DFT results

Calculations on NbNi [R-3m] with PBEsol+DMFT at 600 K with a fixed double counting yield a proportion of states on the magnetic ions at the poorer edge of the DMFT band gap, defined as 0 if the gap is absent or set by a broad band of 0.00 %.
With a photovoltaic cell's simulation (drift-diffusion, with HSE06's gap and AMSET on r²SCAN's bands), we obtain for CdZn$_4$Se$_4$S [Imm2] a PCE under the lamp of 11.8 %, a FF under lamp light of 83 %, a short-circuit responsivity under the lamp spectrum of 114 mA/W and an open-circuit photovoltage under lamp light of 1.25 V.
Calculations on C$_{16}$H$_{15}$N$_3$ [P$\bar{1}$] with r²SCAN+D4 yield a net magnetization of 0.0 μB/atom.
With r²SCAN, we obtain for CrGa$_4$ [Pnnm] a shear modulus of 19 GPa and an E-modulus of 51 GPa.
With vdW-DF3-opt2, we obtain for BaRuB [P4/nmm] a cell volume per atom of 25 Å^3/atom.
With r²SCAN+rVV10, we obtain for a (010) slab of wolframite-type magnesium tungstate [P2/c] an ionization energy of 7.3 eV.
Calculations on corundum-type titanium(III) oxide with r²SCAN yield a cell volume per atom of 10 Å^3/atom. As measured, Ti2O3 (R-3c) has a volume of 10.53 Å³/atom (diffraction).
Calculations on Li$_2$Ta$_3$N$_5$ [C2/m] with PBEsol+DMFT at 600 K, paramagnetic yield an effective mass enhancement from dynamical mean-field theory of 1.05, a γ per formula unit (DMFT) of 3.7 mJ/(mol K²), an instantaneous on-site magnetic moment m$_{inst}$ (DMFT) of 1.515 μB, a long-time local moment from DMFT of 0.06 μB and a DMFT-calculated electronic gap of the paramagnet of 0.0 eV.
Calculations on LiIr$_3$ [Imm2] with r²SCAN yield a shear modulus of 124.2 GPa and an E-modulus of 323 GPa.
Calculations on HfV$_3$O$_9$ [Cc] with r²SCAN+U (remark: the magnetic order is undecided) yield a maximum atomic magnetic moment μ$_{max}$ of 0.58 μB, a saturation magnetization of 0.05 T and a ferromagnetic stabilization energy relative to the lowest competing magnetic order of 0.0 meV per magnetic atom.
Calculations on Sb4SiS8 [F-43m] with r²SCAN+rVV10 yield a calculated density of 3.88 g/cc, a ΔE vs. competing phases of 54 meV/atom and a cohesive energy per atom of 3.49 eV/atom.
Calculations on a (103) slab of CaPtGe$_2$ [Immm] with r²SCAN yield a γ$_{surf}$ of 0.9 J/m2.